Simulation summary

* Sn4Sr in Cmcm: r2SCAN meta-GGA elastic stiffness C11 69.5 GPa, elastic stiffness C12 41.8 GPa, elastic stiffness C13 35.8 GPa, elastic stiffness C22 66.0 GPa, elastic stiffness C23 25.5 GPa, elastic stiffness C33 64.0 GPa
* Pu2KF8 in C2/m: r2SCAN meta-GGA volume 15.1 Å^3/atom
* ScPdCu in Cmcm: r2SCAN meta-GGA elastic stiffness C11 184 GPa, elastic stiffness C12 95.6 GPa, elastic stiffness C13 118 GPa, elastic stiffness C22 157 GPa, elastic stiffness C23 96.3 GPa, elastic stiffness C33 158 GPa
* K2MgThTe4 in P2/m: r2SCAN+rVV10 effective hole mass parallel to a 0.39 m_0, m_h* along b 2.3 m_0, m_h* (⊥ ab plane) 3.5 m_0
* NaTiO5P in Pna21: r2SCAN meta-GGA convex hull distance ΔE_hull 18 meV/atom, cohesion energy 5.71 eV/atom, D_calc 2.89 g/cc
* Ag6BaSe4 in I4/mmm: r2SCAN meta-GGA average Bader volume of Ag 20.2 Å³, average Bader volume of Ba 27.9 Å³, average Bader volume of Se 26.7 Å³
* Sn6SbSe3S2 in C2/m: r2SCAN+rVV10 magnitude of the S quadrupole coupling constant 1.95 MHz, highest zero-field quadrupole resonance frequency of the S nuclei 1.03 MHz
* Pb3P2S8 in P213: r2SCAN+rVV10 shear elastic modulus 13.0 GPa, elastic modulus (E) 33.4 GPa, Poisson ratio (ν) 0.28, D_calc 4.78 g/cc, bulk modulus under hydrostatic loading 25.4 GPa, elastic anisotropy (universal index) 0.26; vs experimental value: density 4.794 g/cm³ (cubic)
* SnAg2Cs2S4 in P42/mcm: r2SCAN+rVV10 volume 29.2 Å^3/atom
* Nb2Mg2CuO8 in C2/c: r2SCAN+U convex hull distance ΔE_hull 53 meV/atom, D_calc 4.91 g/cc
* AuKRb2O2 in Pnnm: r2SCAN+rVV10 shifted to the HSE06 gap direct-transition absorption onset at α = 1 × 10⁴ cm⁻¹ 3.34 eV, calculated E_onset − E_g 0.18 eV, direct-transition absorption onset at α = 10 × 10⁴ cm⁻¹ 3.70 eV, absorption coefficient at 589 nm from direct transitions 0.00 per μm, ideal solar conversion efficiency of a 0.5 micron thick PV cell without phonon-assisted absorption 1.9 %
* Ru2PtBa6O12Cl2 in P-3m1: r2SCAN meta-GGA effective mass of holes in the a–b plane 5.6 m_0
* Sc2InAl in Cmmm: r2SCAN meta-GGA CIELAB lightness L* 75, colour parameter a* 1, b* value 0.00, chroma C* 1
* InIr2Nb2 in P4/mbm: r2SCAN meta-GGA maximum ρλ over the transport axes 17.6 ×10⁻¹⁶ Ω m²
* PdCuSe in C2/m: r2SCAN meta-GGA imaginary dielectric function ε_2 (interband only) at 3 eV 9.4, imaginary dielectric function ε_2 (interband only) at 5 eV 6.1
* Sr2RhH5 in I4mm: r2SCAN+SOC E_g (r2SCAN+SOC) 0.76 eV
* ZnAu2Ag2 in C2/c: r2SCAN meta-GGA imaginary dielectric function ε_2 (interband only) at 3 eV 3.6, imaginary dielectric function ε_2 (interband only) at 5 eV 4.3
* Ga12Au7Sr2 in P-3: r2SCAN meta-GGA V_zz(Sr) -3.36 ×10²¹ V/m², asymmetry parameter of the electric field gradient at Sr 0.00, magnitude of the Sr quadrupole coupling constant 24.7 MHz, highest zero-field quadrupole resonance frequency of the Sr nuclei 4.12 MHz
* In2Zn5S8 in I-4m2: HSE06 hybrid DFT calculated E_g (direct) 2.63 eV, calculated band gap in the presence of spin-orbit coupling 2.62 eV; vs experimental value: In2Zn5S8 (P3m1): band gap 2.88 eV (powder, diffuse reflectance); In2Zn5S8 (hexagonal): band gap 2.84 eV
* potassium erbium bis(sulfate) (KEr(SO4)2) in P21/c: r2SCAN shifted to the HSE06 gap zero-frequency electronic refractive index 1.63, high-frequency dielectric constant 2.66, n(589 nm) 1.64, long-wavelength birefringence 0.021, optical anisotropy Δn (589 nm) 0.022, ν_d 79
* CaNiCoF6 in P42nm: r2SCAN+U m(Ni) -1.75 μB, m(Co) 2.65 μB
* Mg3NiO4 in Pm-3m: r2SCAN+U max. atomic-sphere spin moment m_s 1.65 μB
* Fe4WV15 in P4/mmm: r2SCAN meta-GGA Bader partial charge averaged over V sites 0.37 e, Bader partial charge averaged over W sites -1.33 e, Bader partial charge averaged over Fe sites -1.06 e
* AlAu6Ba in R-3m: r2SCAN meta-GGA unscreened plasma energy of the conduction electrons 4.39 eV, lowest principal unscreened plasma frequency 2.28 eV, plasmonic figure of merit −ε′/ε″ at 633 nm 0.22, solar absorptance α_s (opaque) 38 %, luminous transmittance of a 10 nm thick film 26 %, width of the hyperbolic region 0.00 eV